PBEsol+SOC predicts that LaFe2Ga2 [I4/mmm] has a magnetic moment per atom of 0.7 μ_B/atom. HSE06 predicts that HfSn3Zr4N2 [Fmmm] has a volume of 19 Å3/atom. LDA predicts that rhombohedral ZrTe2 [R-3m, no. 166] has a near-Fermi-level density of states (DOS, window half-width ≈ 0.2 eV) of 0.350 states/eV per atom. HSE06 predicts that orthorhombic Ca2Y2AgAuTe6 [Amm2, no. 38] ((001) biaxial strain, ε = +2%) has a calculated minimum direct band gap of 1.627 eV. PBEsol gives cubic Li3Cu [Fm-3m, no. 225] a C44 of 21.57 GPa, a direction-averaged Drude plasma frequency of 6.260 eV, a (ρλ)_avg over directions of 10.01 10⁻¹⁶ Ω m² and an isotropic Poisson ratio (VRH) of 0.368. rMGGAC gives monoclinic Ba4PtP [P2/m, no. 10] ((010) biaxial strain, ε = -0.5%) a near-Fermi-level density of states (DOS, window half-width ≈ 0.2 eV) of 0.609 states/eV per atom. rVV10 predicts that trigonal W2SnS4Se2 [P3m1, no. 156] has a volume of 21 Å3/atom. PET-OMAD-S (machine-learned potential) predicts that rhombohedral In5Al2Sb3As4 [R3m, no. 160] has a C44 of 20.61 GPa, an isotropic Poisson ratio (VRH) of 0.297, a calculated Vickers hardness (empirical relation) of 3.540 GPa, a longitudinal acoustic velocity (polycrystalline average) of 3.940 km/s, a S-wave velocity of the polycrystalline material of 2.116 km/s and a Debye temperature derived from elastic moduli of 228.2 K. r²SCAN predicts that tetragonal In2AlNAs2 [I-4m2, no. 119] has a formation energy of -0.2 eV per atom. r²SCAN gives rhombohedral Sr2CuGe [R3m, no. 160] a theoretical density of 3.917 g/cc, a mean nearest-neighbor separation of 2.855 angstrom, an a of 4.322 angstrom, a c-axis lattice parameter of 24.48 angstrom and a mean Cu-site bond distance (CN = 3) of 2.495 angstrom. vdW-DF predicts that hexagonal ScMnPb [P63/mmc, no. 194] has a magnetic moment per atom of 1.0 μ_B/atom. TASK gives monoclinic K2LaYTe4 [P2/m, no. 10] a calculated E_g of 2.6 eV. r²SCAN predicts that rhombohedral SrPbSe2 [R-3m, no. 166] (cell parameters taken from CaPbSe2) has a mean nearest-neighbor separation of 3.038 angstrom and a mean Sr-site bond distance (CN = 6) of 3.037 angstrom. r²SCAN gives rhombohedral Na3HgF6 [R3, no. 146] (remark: doubtful: the average over energy may be far from the value at the Fermi level itself, and can even change the other way) a near-Fermi-level density of states (DOS, window half-width ≈ 0.2 eV) of 1.020 states/eV per atom. TM predicts that rhombohedral Ir2CuAl4 [R-3m, no. 166] has a near-Fermi-level density of states (DOS, window half-width ≈ 0.2 eV) of 0.259 states/eV per atom. r²SCAN predicts that BaGaInS4 [P4/nbm] has a formation energy of -1.3 eV per atom. r²SCAN gives orthorhombic HfNb3C2N2 [Pmmm, no. 47] a near-Fermi-level density of states (DOS, window half-width ≈ 0.2 eV) of 0.380 states/eV per atom. r2SCAN+D3(BJ)-ATM predicts that Ca4AsSeSCl [I-4m2] has a volume of 25 Å3/atom. HSE06 gives phi-AgIn2 [I4/mcm] a volume of 23 Å3/atom. Experimentally, it has a volume of 22.17 Å³/atom (diffraction). r²SCAN predicts that trigonal AgTl2GaF6 [P-3m1, no. 164] has a CBM effective mass of 0.69 m_e. optB88-vdW predicts that ScW [P4/nmm] has a near-Fermi-level density of states (DOS, window half-width ≈ 0.2 eV) of 0.822 states/eV per atom and an average band velocity magnitude at E_F of 3.205 10⁵ m/s. rev-vdW-DF2 gives tetragonal ordered Hf0.5Ti0.5O2 [I41md, no. 109] (+2.4% strain applied along the [001] axis) a volume of 12 Å3/atom. HISS gives tetragonal VGeO4 [I-4, no. 82] (-1% strain applied along the [001] axis) a calculated E_g of 4.0 eV. PBEsol gives NbCuZn [P-6m2] a C13 of 110.3 GPa, a C33 of 236.0 GPa, a C44 of 56.00 GPa, a direction-averaged Drude plasma frequency of 4.626 eV, a ħω_p,ab of 3.255 eV and a Drude ħω_p (c-axis component) of 6.559 eV.